{"formula": "Ba", "sg": "Im-3m", "xc": "r²SCAN+D4", "elastic stiffness constant C44 [GPa]": 9.47, "ν (Hill average)": 0.210, "isotropic aggregate V_P [km s⁻¹]": 2.193, "polycrystalline shear wave velocity [km s⁻¹]": 1.329, "Debye temperature Θ_D from the average sound velocity [K]": 108.9, "lab value": "C44 = 9.5 GPa (single crystal), Poisson's ratio = 0.28 (bcc), longitudinal speed of sound = 2080 m/s (bcc, 293 K), transverse speed of sound = 1.28 km/s, Debye temperature = 110 K (bcc)"}
{"formula": "Hg6SSe5", "sg": "R3", "xc": "Stillinger-Weber (force field)", "elastic stiffness constant C44 [GPa]": 17.72, "ν (Hill average)": 0.338, "isotropic aggregate V_P [km s⁻¹]": 3.134, "polycrystalline shear wave velocity [km s⁻¹]": 1.549, "Debye temperature Θ_D from the average sound velocity [K]": 171.3}
{"formula": "InGaAlP3", "sg": "P3m1", "xc": "PET-MAD-S 1.6 (machine-learned potential)", "elastic stiffness constant C44 [GPa]": 34.92, "ν (Hill average)": 0.270, "Vickers hardness (empirical model) [GPa]": 6.041, "isotropic aggregate V_P [km s⁻¹]": 5.771, "polycrystalline shear wave velocity [km s⁻¹]": 3.241, "Debye temperature Θ_D from the average sound velocity [K]": 382.5}
{"formula": "Mg2CdHg2Te5", "sg": "I-4m2", "xc": "MACE-MPA-0 (machine-learned potential)", "elastic stiffness constant C44 [GPa]": 17.60, "ν (Hill average)": 0.329, "isotropic aggregate V_P [km s⁻¹]": 3.039, "polycrystalline shear wave velocity [km s⁻¹]": 1.534, "Debye temperature Θ_D from the average sound velocity [K]": 154.9}
{"formula": "TaTiWC3", "sg": "I4mm", "xc": "PET-OMat-S (machine-learned potential)", "elastic stiffness constant C44 [GPa]": 143.5, "ν (Hill average)": 0.266, "isotropic aggregate V_P [km s⁻¹]": 6.885, "polycrystalline shear wave velocity [km s⁻¹]": 3.889, "Debye temperature Θ_D from the average sound velocity [K]": 585.0}
{"formula": "MgAgP", "sg": "P-62m", "xc": "PBE", "elastic stiffness constant C44 [GPa]": 11.78}
{"formula": "half-Heusler ScPdSb", "sg": "F-43m", "xc": "r²SCAN", "elastic stiffness constant C44 [GPa]": 60.58, "ν (Hill average)": 0.298, "isotropic aggregate V_P [km s⁻¹]": 4.994, "polycrystalline shear wave velocity [km s⁻¹]": 2.680, "Debye temperature Θ_D from the average sound velocity [K]": 321.4}
{"formula": "CrZnSe2", "sg": "P3m1", "xc": "PET-OMat-S (machine-learned potential)", "elastic stiffness constant C44 [GPa]": 7.33, "ν (Hill average)": 0.404, "isotropic aggregate V_P [km s⁻¹]": 3.820, "polycrystalline shear wave velocity [km s⁻¹]": 1.532, "Debye temperature Θ_D from the average sound velocity [K]": 178.9}
{"formula": "RbBiO2", "sg": "R-3m", "xc": "SevenNet-l3i5 (machine-learned potential)", "elastic stiffness constant C44 [GPa]": 22.98, "ν (Hill average)": 0.291, "isotropic aggregate V_P [km s⁻¹]": 3.874, "polycrystalline shear wave velocity [km s⁻¹]": 2.102, "Debye temperature Θ_D from the average sound velocity [K]": 260.5}
{"formula": "Pt", "xc": "BLYP", "elastic stiffness constant C44 [GPa]": 41.61, "ν (Hill average)": 0.422, "isotropic aggregate V_P [km s⁻¹]": 3.488, "polycrystalline shear wave velocity [km s⁻¹]": 1.280, "Debye temperature Θ_D from the average sound velocity [K]": 169.4, "lab value": "C44 = 76.5 GPa (fcc), Poisson's ratio = 0.39 (298 K), longitudinal speed of sound = 3.96 km/s (polycrystal, 293 K), transverse speed of sound = 1730 m/s (293 K), Debye temperature = 230 K (approximate value)"}
{"formula": "CdAlInTe4", "sg": "I-4", "xc": "PET-MAD-S 1.6 (machine-learned potential)", "elastic stiffness constant C44 [GPa]": 22.41}
{"formula": "CdHgTe2", "sg": "P-4m2", "xc": "PET-OMat-S (machine-learned potential)", "elastic stiffness constant C44 [GPa]": 19.43, "ν (Hill average)": 0.320, "isotropic aggregate V_P [km s⁻¹]": 2.821, "polycrystalline shear wave velocity [km s⁻¹]": 1.452, "Debye temperature Θ_D from the average sound velocity [K]": 145.7}
{"formula": "B2NP", "sg": "P3m1", "xc": "MACE-MPA-0 (machine-learned potential)", "elastic stiffness constant C44 [GPa]": 87.16}
{"formula": "HfZrS4", "sg": "I-4m2", "xc": "PET-OMat-S (machine-learned potential)", "elastic stiffness constant C44 [GPa]": 23.22}
{"formula": "InN", "xc": "rev-vdW-DF2", "elastic stiffness constant C44 [GPa]": 44.17, "ν (Hill average)": 0.320, "Vickers hardness (empirical model) [GPa]": 7.633, "isotropic aggregate V_P [km s⁻¹]": 5.373, "polycrystalline shear wave velocity [km s⁻¹]": 2.763, "Debye temperature Θ_D from the average sound velocity [K]": 364.4, "lab value": "nanoindentation hardness = 8.8 GPa (295 K, nanoindentation on the basal faces), Debye temperature = 660 K (wurtzite, calorimetric, calorimetry); InN (P63mc): C44 = 55 GPa (film, grazing-incidence inelastic x-ray scattering)"}
{"formula": "MgHg2N2", "sg": "P-3m1", "xc": "PET-OMAD-S (machine-learned potential)", "elastic stiffness constant C44 [GPa]": 53.34, "ν (Hill average)": 0.333, "isotropic aggregate V_P [km s⁻¹]": 3.939, "polycrystalline shear wave velocity [km s⁻¹]": 1.970, "Debye temperature Θ_D from the average sound velocity [K]": 273.7}
{"formula": "Ir3Pd", "sg": "Pm-3m", "xc": "PBEsol", "elastic stiffness constant C44 [GPa]": 190.7, "ν (Hill average)": 0.295, "isotropic aggregate V_P [km s⁻¹]": 5.246, "polycrystalline shear wave velocity [km s⁻¹]": 2.831, "Debye temperature Θ_D from the average sound velocity [K]": 388.9}
{"formula": "TiSiC2", "sg": "P63mc", "xc": "PET-OMAD-S (machine-learned potential)", "elastic stiffness constant C44 [GPa]": 53.00}
{"formula": "Cs4CdAsP", "sg": "R3m", "xc": "PET-OMat-S+D3(BJ) (machine-learned potential)", "elastic stiffness constant C44 [GPa]": 5.93, "ν (Hill average)": 0.287, "isotropic aggregate V_P [km s⁻¹]": 2.359, "polycrystalline shear wave velocity [km s⁻¹]": 1.288, "Debye temperature Θ_D from the average sound velocity [K]": 119.6}
{"formula": "Co3AlSnS2", "sg": "R-3m", "xc": "PET-OMat-S (machine-learned potential)", "elastic stiffness constant C44 [GPa]": 53.52}
{"formula": "Mn3Si", "sg": "Pm-3m", "case": "on the lattice of Ni3Si", "xc": "PBEsol", "elastic stiffness constant C44 [GPa]": 191.9, "highest spin moment of any atom [μ_B]": 1.493, "ν (Hill average)": 0.365, "lab value": "unstrained Mn3Si (Heusler type, Fm-3m): ordered moment = 2 μB (for Mn, Mn I site, approximate)"}
{"formula": "Ba2CoTaO6", "sg": "P4/mmm", "xc": "SevenNet-l3i5 (machine-learned potential)", "elastic stiffness constant C44 [GPa]": 78.02, "ν (Hill average)": 0.256, "isotropic aggregate V_P [km s⁻¹]": 5.303, "polycrystalline shear wave velocity [km s⁻¹]": 3.038, "Debye temperature Θ_D from the average sound velocity [K]": 418.8}
{"formula": "HfZrN2", "sg": "P4/mmm", "xc": "PET-OMat-S (machine-learned potential)", "elastic stiffness constant C44 [GPa]": 102.0, "ν (Hill average)": 0.274, "isotropic aggregate V_P [km s⁻¹]": 6.374, "polycrystalline shear wave velocity [km s⁻¹]": 3.559, "Debye temperature Θ_D from the average sound velocity [K]": 516.8}
{"formula": "Ti4ZrN5", "sg": "R-3m", "xc": "PET-OMat-S (machine-learned potential)", "elastic stiffness constant C44 [GPa]": 167.5, "ν (Hill average)": 0.263, "isotropic aggregate V_P [km s⁻¹]": 8.910, "polycrystalline shear wave velocity [km s⁻¹]": 5.052, "Debye temperature Θ_D from the average sound velocity [K]": 773.2}
{"formula": "ScIn2Ga3N6", "sg": "P31m", "xc": "MACE-MPA-0 (machine-learned potential)", "elastic stiffness constant C44 [GPa]": 42.52, "ν (Hill average)": 0.293, "isotropic aggregate V_P [km s⁻¹]": 5.645, "polycrystalline shear wave velocity [km s⁻¹]": 3.053, "Debye temperature Θ_D from the average sound velocity [K]": 425.4}
{"formula": "Ba2ZrSnO6", "sg": "P4/mmm", "xc": "PET-MAD-S 1.6 (machine-learned potential)", "elastic stiffness constant C44 [GPa]": 94.11}
{"formula": "Cu5S4Se", "sg": "R3m", "xc": "PET-OMat-S (machine-learned potential)", "elastic stiffness constant C44 [GPa]": 13.46}
{"formula": "SrSnTi2O6", "sg": "P4/mmm", "xc": "MACE-MPA-0 (machine-learned potential)", "elastic stiffness constant C44 [GPa]": 85.91, "ν (Hill average)": 0.281, "isotropic aggregate V_P [km s⁻¹]": 7.486, "polycrystalline shear wave velocity [km s⁻¹]": 4.130, "Debye temperature Θ_D from the average sound velocity [K]": 594.0}
{"formula": "Mg", "sg": "R-3m", "xc": "PET-OMat-S (machine-learned potential)", "elastic stiffness constant C44 [GPa]": 15.91, "ν (Hill average)": 0.253, "isotropic aggregate V_P [km s⁻¹]": 5.476, "polycrystalline shear wave velocity [km s⁻¹]": 3.151, "Debye temperature Θ_D from the average sound velocity [K]": 367.8, "lab value": "Mg (P63/mmc): Poisson's ratio = 0.291 (293 K, isotropic aggregate), transverse speed of sound = 3.05 km/s (polycrystal, 295 K); Mg (phase not stated): longitudinal speed of sound = 5.77 km/s (bulk (plate) velocity), Debye temperature = 320 K (100 to 300 K, calorimetric, chosen to fit specific heat at 100-300 K)"}
{"formula": "Sc2InAlO6", "sg": "R3", "xc": "MACE-MPA-0+D3(BJ) (machine-learned potential)", "elastic stiffness constant C44 [GPa]": 88.99, "ν (Hill average)": 0.294, "isotropic aggregate V_P [km s⁻¹]": 7.787, "polycrystalline shear wave velocity [km s⁻¹]": 4.207, "Debye temperature Θ_D from the average sound velocity [K]": 625.8}
{"formula": "GaAl3As3Bi", "sg": "R3m", "xc": "LDA", "elastic stiffness constant C44 [GPa]": 31.78, "ν (Hill average)": 0.268, "isotropic aggregate V_P [km s⁻¹]": 4.719, "polycrystalline shear wave velocity [km s⁻¹]": 2.656, "Debye temperature Θ_D from the average sound velocity [K]": 303.8}
{"formula": "MoGeSi", "sg": "I4mm", "xc": "PBE", "elastic stiffness constant C44 [GPa]": 162.3, "Fermi velocity averaged over the Fermi surface [10⁵ m/s]": 4.236}